With DFT-PBEsol, we obtain for the zirconium hafnium palladium silicide Zr2HfPdSi4 [Pm, monoclinic] (+2.4% uniaxial deformation along [100]) a cell volume per atom of 17 A^3/atom.
With PET-OMat-S (machine-learned potential), we obtain for the tungsten titanium niobium oxide WTiNb2O8 [Cm, monoclinic] a cell volume per atom of 14 A^3/atom.
Calculations on In3PAs2 [Imm2, orthorhombic] (under biaxial strain of -0.8% in the (001) plane) with DFT-r2SCAN yield a cell volume per atom of 27 A^3/atom.
With DFT-PBEsol, we obtain for the rubidium cobalt sulfide RbCoS2 [R-3m, rhombohedral] a cell volume per atom of 19 A^3/atom.
With DFT-r2SCAN, we obtain for LaCoGe [P4/nmm] (spins alternating (001) planes) (remark: doubtful: it relaxed to a cell whose proportions differ from the given one's by over 8%) a cell volume per atom of 21 A^3/atom. Measurements on LaCoGe (P4/nmm) find a volume of 20.60 Å³/atom (diffraction).
Calculations on Cu2ZnGeSe4 [Pmn21] (+0.8% biaxial strain in the (100) plane) with PET-OMAD-S (machine-learned potential) yield a cell volume per atom of 22 A^3/atom. Measurements on unstrained Cu2ZnGeSe4 (I-42m) find a volume of 21.73 Å³/atom (diffraction).
With EAM (force field), we obtain for Fe3CoPd4 [P4/mmm] a cell volume per atom of 13 A^3/atom.
With r²SCAN+D3(BJ), we obtain for C3H9ISn [P21/m] (at 1.5 GPa) a cell volume per atom of 12 A^3/atom.
Calculations on Zr2TiCo3Cu6 intermetallic [Fmmm, orthorhombic] with SevenNet-l3i5 (machine-learned potential) yield a cell volume per atom of 13 A^3/atom.
Calculations on the tin germanide SnGe [P63mc, hexagonal] with DFT (LDA) yield a cell volume per atom of 27 A^3/atom.
With GFN1-xTB (tight binding), we obtain for the titanium sulfide TiS [P-6m2, hexagonal] (under biaxial strain of +1.6% in the (11-20) plane) a cell volume per atom of 16 A^3/atom. When unstrained TiS (R-3m) is measured, the volume is 14.86 Å³/atom (diffraction).
With DFT-r2SCAN, we obtain for Yb4As2O [I4/mmm, tetragonal] a cell volume per atom of 21 A^3/atom.
With DFT-PBEsol, we obtain for Ti6TaAl5 [P2/m] a cell volume per atom of 16 A^3/atom.
Calculations on the magnesium nickel silicide Mg2Ni2Si3 [C2/m, monoclinic] (under an applied pressure of 2 GPa) with MACE-MPA-0 (machine-learned potential) yield a cell volume per atom of 14 A^3/atom.
Calculations on La4PtNi2Pd intermetallic [Pmm2, orthorhombic] with r²SCAN+rVV10 yield a cell volume per atom of 24 A^3/atom.
Calculations on the rubidium mercury titanium sulfide Rb2Hg3Ti2S8 [P-1, triclinic] with DFT-r2SCAN yield a cell volume per atom of 28 A^3/atom.
With HISS, we obtain for HfRhGe [Pnma] a cell volume per atom of 16 A^3/atom.
Calculations on the lanthanum scandium oxide La4Sc2O [I4/mmm, tetragonal] with DFT-r2SCAN yield a cell volume per atom of 31 A^3/atom.
With SevenNet-l3i5 (machine-learned potential), we obtain for VPd7 intermetallic [I4/mmm, tetragonal] a cell volume per atom of 15 A^3/atom.
With DFT-PBEsol, we obtain for the barium magnesium telluride BaMgTe2 [P4/mmm, tetragonal] a cell volume per atom of 35 A^3/atom.
With WC, we obtain for the iron gold antimonide FeAuSb4 [P2/m, monoclinic] a cell volume per atom of 23 A^3/atom.
Calculations on the strontium hafnium iron oxide Sr2HfFeO6 [Fm-3m, cubic] with DFT-PBEsol yield a cell volume per atom of 12 A^3/atom.
With r²SCAN+D3(BJ), we obtain for the zirconium titanium selenide ZrTi4Se10 [P-3m1, trigonal] (under an applied pressure of 1 GPa) a cell volume per atom of 22 A^3/atom.
Calculations on Pb6SSeTe4 [Cm, monoclinic] (under biaxial strain of -1% in the (100) plane) with r²SCAN+rVV10 yield a cell volume per atom of 31 A^3/atom.